{"formula": "trigonal MgCu3S2Se2", "sg": "#156", "case": "Bi_{Mg} defect, substituted fraction x = 1/4", "xc": "DFT (PBE)", "remark": "doubtful: it includes the strain energy of another functional's geometry", "substitution energy E_sub [eV]": 2.23}
{"formula": "monoclinic AgAl", "sg": "#6", "case": "Si_{Al} defect (site 2 of 4), substituted fraction x = 1/16", "xc": "r2SCAN meta-GGA", "a [angstrom]": 5.640, "b-axis length [angstrom]": 2.890, "c-axis length [angstrom]": 8.051, "⟨d⟩ from the doped site to its 12 NNs [angstrom]": 2.837, "ΔV_atom/V_atom [%]": -0.188}
{"formula": "SnSi2Ge3", "sg": "I-4m2", "case": "(100) surface, 8.1 Å film, hydrogen-capped", "xc": "PBE0@PBE", "ionization potential (IP) [eV]": 5.05}
{"formula": "tetragonal Na2InAgH4O4", "sg": "#121", "xc": "DFT (PBE)", "mass per unit volume [g cm⁻³]": 3.724, "average nearest-neighbour interatomic distance [angstrom]": 1.483, "a [angstrom]": 6.798, "c-axis length [angstrom]": 6.497, "average nearest-neighbor distance around In (CN = 14) [angstrom]": 2.846, "average nearest-neighbor distance around Ag (CN = 14) [angstrom]": 2.812}
{"formula": "monoclinic ordered Sb2Se1.5Te1.5", "sg": "#8", "xc": "HSE06@PBE", "remark": "doubtful: a single step from semilocal orbitals may not be sound here", "computed smallest direct gap [eV]": 0.197}
{"formula": "B2 ruthenium aluminide", "case": "neutral v_{Al} defect, supercell size: 32 atoms", "xc": "r2SCAN+SOC", "N(E) within ~0.4 eV of E_F [states/eV per atom]": 0.805}
{"formula": "Pd2Si", "sg": "P-62m", "xc": "MACE-MPA-0 (machine-learned potential)", "volume per atom [A^3/atom]": 14.5, "lab value": "volume 13.94 Å³/atom (diffraction)"}
{"formula": "rhombohedral ordered Sn0.25Ge0.75", "sg": "#160", "case": "neutral Ge_{i} defect, supercell size: 28 atoms", "xc": "DFT (PBE)", "remark": "doubtful", "N(E) within ~0.4 eV of E_F [states/eV per atom]": 0.257}
{"formula": "orthorhombic FeNi2Zn", "sg": "#47", "case": "(110)-oriented surface, 6.1 Å thin film", "xc": "DFT (PBE)", "net spin moment [Bohr magnetons per atom]": 0.94}
{"formula": "rutile stannic oxide", "sg": "#136", "case": "(001)-oriented surface, 4.8 Å thin film", "xc": "revTPSS", "ionization potential (IP) [eV]": 6.20, "lab value": "SnO2 (rutile, P42/mnm): ionisation energy 8.5 eV"}
{"formula": "orthorhombic Ru3Ir", "sg": "#44", "case": "(100)-oriented surface, 4.0 Å thin film", "xc": "DFT (PBE)", "computed band gap E_g [eV]": 0.00}
{"formula": "MgCdHg3S5", "sg": "Imm2", "case": "(100) surface, 4.1 Å film", "xc": "r2SCAN meta-GGA", "ionization potential (IP) [eV]": 5.96}